[r2SCAN] Sc3Se (Pnma): energy of formation = -0.89 eV per atom
[G0W0 from r²SCAN (with r²SCAN's spin-orbit coupling added)] β-SrCN2 (R-3m): computed least direct gap by G0W0 with spin-orbit coupling = 6.48 eV, computed excess of the least direct gap over the band gap by G0W0 with spin-orbit coupling = 0.98 eV
[Boltzmann equation in r²SCAN] GaAlSe3 (Cc): share of the lattice thermal conductivity that is tunnelling between modes at 300 K by the Boltzmann equation in r2SCAN = 1.07 %, ratio of the best direction's lattice thermal conductivity to the worst's at 300 K by the Boltzmann equation in r2SCAN = 1.40, lattice thermal conductivity in its worst direction at 300 K by the Boltzmann equation in r2SCAN = 5.15 W/(m K), mean width of the phonons, as a share of their frequency, at 300 K by the Boltzmann equation in r2SCAN = 0.91 %, mean lattice thermal conductivity in r2SCAN at 300 K = 6.1 W/(m K)
[Boltzmann equation in the hybrid HSE06] FeCaOSe (Pnma): share of the lattice thermal conductivity that is tunnelling between modes at 300 K by the Boltzmann equation in HSE06 = 3.28 %, mean width of the phonons, as a share of their frequency, at 300 K by the Boltzmann equation in HSE06 = 1.56 %
[r2SCAN] Ti2Ge (I4/mcm): shear modulus = 100 GPa, Young's modulus = 242 GPa
[HSE06] SnSrGeO5 (C2/c): net moment = 0.00 μB per atom
[Boltzmann equation in r²SCAN] NbInBa2O6 (Fm-3m): share of the lattice thermal conductivity that is tunnelling between modes at 300 K by the Boltzmann equation in r2SCAN = 7.26 %, ratio of the best direction's lattice thermal conductivity to the worst's at 300 K by the Boltzmann equation in r2SCAN = 1.00, lattice thermal conductivity in its worst direction at 300 K by the Boltzmann equation in r2SCAN = 5.61 W/(m K), mean width of the phonons, as a share of their frequency, in r2SCAN at 300 K = 2.5 %, mean lattice thermal conductivity at 300 K by the Boltzmann equation in r2SCAN = 5.61 W/(m K)
[r2SCAN] CuYTe2 (P3m1): net moment = 0.00 μB per atom
[r2SCAN] GaNbNi2 (21-30) (P63/mmc): surface energy = 2.43 J/m²
[the Bethe-Salpeter equation (on r²SCAN's bands)] Al6Sr4O13 (I-43m): binding energy of the lowest singlet exciton by the Bethe-Salpeter equation = 1.143 eV, height of the lowest singlet exciton above the lowest triplet = 223.3 meV, best-polarised oscillator strength of the first bright exciton = 0.65 per nm³, total oscillator strength of the first bright exciton = 0.65 per nm³, separation of the lowest singlet from the first that isn't dark = 0.000 meV, height of the first bright exciton above the lowest singlet = 0.000 meV
[r2SCAN] Cu4Ce3Ge4 (Immm): energy of formation = -0.61 eV per atom
[r²SCAN+rVV10] La3NiAu3 (Imm2), (001) surface, no spin: surface energy = 0.84 J/m²
[r²SCAN+rVV10] CdSnSbP (Cc): bulk modulus = 55 GPa
[r2SCAN] LaZnGa3 (I4mm): volume = 19.8 Å³ per atom
[r²SCAN+U] LiNbO3-type TiMnO3: free path beyond which half of the heat is carried at 300 K by the Boltzmann equation in r2SCAN+U = 39.6 nm, share of the heat-carrying phonons' scattering that is by four-phonon collisions at 300 K by the Boltzmann equation in r2SCAN+U = 5.0 %
[r2SCAN] CrB-type VB: mean ε2 of the transitions between bands from 800 to 2500 nm = 40.6, mean absorption of a small sphere in water from 700 to 1350 nm = 4.5 μm² per μm³, mean absorption of a small sphere in water from 400 to 700 nm = 12.5 μm² per μm³
[r2SCAN] CsGeTaSe3S2 (P-1), no spin: computed least direct gap = 1.13 eV
[r2SCAN] Sr3Lu4O9 (R3): density = 7.50 g/cm³, energy above competing phases = 53 meV/atom, cohesive energy = 6.52 eV/atom
[r²SCAN+rVV10] TlCrSnS4 (Pm): largest atomic moment = 2.75 μB, magnetisation = 0.00 T, lead of parallel spins over the best other order = -20 meV per magnetic atom
[phonons alone in PBEsol, with the spins held in order, at 300 K] L10 NiPt (P4/mmm): phonon-limited resistivity at 300 K = 4.42 μΩ cm, phonon-limited mean free path of electrons at 300 K = 24.4 nm
[r2SCAN] Pd20Te7 (R-3): ratio of the second-greatest to the greatest of the three principal plasma energies = 0.92, share of sunlight that a flat surface absorbs = 42 %, transmittance of daylight through a film 10 nm thick = 28 %, plasmonic quality −ε1/ε2 at 633 nm = 0.13, reflectance at 633 nm = 55 %, contrast of the reflectance between polarisations at 633 nm = 5 points
[r2SCAN] U2Fe3Si (P63/mmc): largest atomic moment = 2.17 μB, magnetisation = 0.19 T, size of the spin polarisation at Fermi level = 48 %
[HSE06] Rb2InAlF6 (Fm-3m): computed least direct gap = 5.38 eV, density = 4.00 g/cm³, energy above competing phases = 61 meV/atom
[HSE06] SrCu2O2 (I41/amd): computed least direct gap = 3.23 eV, computed band gap with spin-orbit coupling = 3.17 eV, density = 5.54 g/cm³, energy above competing phases = -8 meV/atom [expt.: band gap = 3.34 eV (polycrystal, spectroscopic ellipsometry), band gap = 3.2 eV (p-type), density = 5.51 g/cm³ (single crystal, direct density measurement)]
[HSE06] rhombohedral Al4C3: net moment = 0.00 μB per atom
[r²SCAN+rVV10] Sr2CeO4 (Pbam), (111) surface: ionization potential = 4.29 eV
[r2SCAN] SnDy3C (310) (Pm-3m): surface energy = 1.36 J/m²
[r²SCAN+U] Na4NiO4 (P-1): bulk modulus = 59 GPa
[Boltzmann equation in the hybrid HSE06, with Zn's mass set to 30] Zn2GeS4 (I-42m), temperature: 300, mass of: Zn, mass: 30.0: share of the lattice thermal conductivity that is tunnelling between modes at 300 K by the Boltzmann equation in HSE06, with one element's mass changed = 0.70 %, share of the heat-carrying phonons' scattering that is by four-phonon collisions at 300 K by the Boltzmann equation in HSE06, with one element's mass changed = 8.4 %, free path beyond which half of the heat is carried at 300 K by the Boltzmann equation in HSE06, with one element's mass changed = 119.2 nm, lattice thermal conductivity along a at 300 K by the Boltzmann equation in HSE06, with one element's mass changed = 10.51 W/(m K), lattice thermal conductivity along b at 300 K by the Boltzmann equation in HSE06, with one element's mass changed = 10.51 W/(m K), lattice thermal conductivity along c at 300 K by the Boltzmann equation in HSE06, with one element's mass changed = 18.93 W/(m K)
[r²SCAN+rVV10] C15 Bi2Cs: volume = 37.9 Å³ per atom
[r2SCAN] ScLiO2 (R-3m): computed least direct gap = 5.23 eV
[PBEsol] NiLaSi2 (110) (Cmcm), spin-paired calculation: work function = 2.87 eV